First-principles data

SnPtS4 [Imma] (fixed SnPtSe4 cell) was studied in HSE12, where its calculated energy band gap equals 2.10 eV.
Within HSE06 hybrid DFT, In3AlP4 [Pmm2] is found to have a calculated energy band gap of 1.92 eV. As measured, In3AlP4 (alloy, P63mc) has a band gap of 2.05 eV (nanostructure, 300 K, cathodoluminescence).
Within revTPSS, MgScZr [P3m1] is found to have a calculated energy band gap of 0.00 eV.
Within r2SCAN meta-GGA, V3Zn6Al2Ga [C2/m] (-1.5% biaxial strain in the (001) plane) is found to have a calculated energy band gap of 0.00 eV.